Simulation summary

[DFT (PBEsol)] trigonal SnPbSi (space group P3m1): crystallographic density Dx = 7.399 g cm⁻³, average nearest-neighbor distance = 2.717 Å, lattice parameter a = 3.444 Å, unit cell dimension c = 30.93 Å, ⟨d⟩ from the Pb site to its 4 NNs = 3.305 Å
[optB88-vdW] tetragonal ordered Mg0.5Zn0.5O (space group P-4m2), (001) plane strained biaxially by +0.75%: V/N = 12 Å3/atom
[EAM (force field)] PtNi5 (space group C2/m): shear modulus (VRH average) = 77.23 GPa, isotropic Young's modulus in the Voigt–Reuss–Hill (VRH) scheme = 205.5 GPa
[DFT (PBEsol)] monoclinic TiSiP2O (space group Cc): V/N = 18 Å3/atom
[GFN1-xTB (tight binding)] 3R-MoSSe, under 1 GPa pressure (remark: doubtful: it relaxed to a cell whose proportions differ from the given one's by over 8%): V/N = 18 Å3/atom
[r2SCAN+D3(BJ)] monoclinic CuC5N3H4S (space group P21), under 4 GPa pressure: V/N = 10 Å3/atom [experiment: CuC5N3H4S (P21) at ambient pressure: volume = 12.08 Å³/atom (293 K, diffraction)]
[PET-OMat-S (machine-learned potential)] rhombohedral ordered Sn0.25Ge0.625Si0.125 (space group R3m): formation energy per atom = 0.1 eV per atom
[AM05] CuGaBTe4 (space group I-4), -3% uniaxial strain along [001]: V/N = 26 Å3/atom
[PW91+U] cubic Li6MnCl8 (space group Fm-3m): magnetic moment per atom = 0.3 μ_B/atom
[DFT (LDA)] ZrTi3N4 (space group R-3m), +3% biaxial strain in the (0001) plane, other dimensions held: D(E) averaged from about 0.2 eV below to about 0.2 eV above EF = 0.443 states/eV per atom
[PBE+D3(BJ)] cubic LiMg2Zn (space group Fm-3m): V/N = 17 Å3/atom
[rSCAN] trigonal ordered ReS0.75Se0.5Te0.75 (space group P3m1): calculated Eg = 0.0 eV
[DFT (PBE)] monoclinic MnCuV2O7 (space group C2): highest spin magnetic moment among all atomic sites = 3.100 μB
[DFT (LDA)] tetragonal AgCuMn2As2 (space group P-4m2), constrained to the AgCuMn2P2 lattice: D(E) averaged from about 0.2 eV below to about 0.2 eV above EF = 0.373 states/eV per atom, highest spin magnetic moment among all atomic sites = 2.690 μB
[DFT (PBEsol)] monoclinic ordered W0.5Mo0.5Si2 (space group P2), (010) plane strained biaxially by -1.6%: distance from Si to its farthest first-shell neighbor = 2.683 Å, perpendicular strain ε⊥ along the (010) normal = 0.829 %
[HSE06@PBE] trigonal Li2HfF6 (space group P-31m): calculated minimum direct band gap = 10.20 eV